DFT results

| crystal | space group | case | theory | remark | result | lab value |
|---|---|---|---|---|---|---|
| Cd3HgSe4 | No. 215 | in the HgZn3Se4 lattice | DFT-PBEsol | - | frequency of the lowest Γ-point optical mode (negative values denote imaginary frequencies) -43.42 1/cm | - |
| ZnMnNiSr | No. 160 | - | SCAN+rVV10 | - | electronic DOS in a window of about ±0.2 eV centered on the Fermi energy 0.716 states/eV per atom; mean magnitude of the group velocity on the Fermi surface 3.431 10⁵ m/s; spin polarization near the Fermi level -40.34 %; maximum site-projected spin moment 3.926 μ_B | - |
| Be4ZnSe5 | R3m | - | DFT (r2SCAN) | - | volume per atom 18.3 Å³ per atom | - |
| 2H-MoTe2 | No. 194 | biaxially strained by -1% in the (0001) plane | DFT (LDA) | - | computed direct gap Eg,dir 1.060 eV | MoTe2 (P63/mmc): smallest direct gap 1.06 eV (roughly, as the A exciton's energy, at an unstated temperature, by spectroscopic ellipsometry, on exfoliated multilayer flakes) |
| Lu3MgO | No. 221 | - | MACE-MPA-0 (machine-learned potential) | - | arithmetic mean of the Voigt and Reuss shear moduli 37.33 GPa; polycrystalline Young's modulus (Hill) 97.03 GPa; stiffness matrix element C11 109.3 GPa; stiffness matrix element C12 66.52 GPa; stiffness matrix element C44 54.19 GPa; Poisson's ratio (Voigt–Reuss–Hill average) 0.300 | - |
| IrLiRb2I6 | No. 164 | under 1 GPa | PET-OMAD-S (machine-learned potential) | without LO-TO splitting | highest phonon wavenumber at q = 0 (without LO–TO splitting) 258 1/cm | - |
| WSnBaO6 | No. 149 | - | DD-RSH-CAM | - | computed Eg 5.39 eV | - |
| CuSn | P21/m | - | optPBE-vdW | - | electronic DOS in a window of about ±0.2 eV centered on the Fermi energy 0.390 states/eV per atom; mean magnitude of the group velocity on the Fermi surface 9.754 10⁵ m/s | - |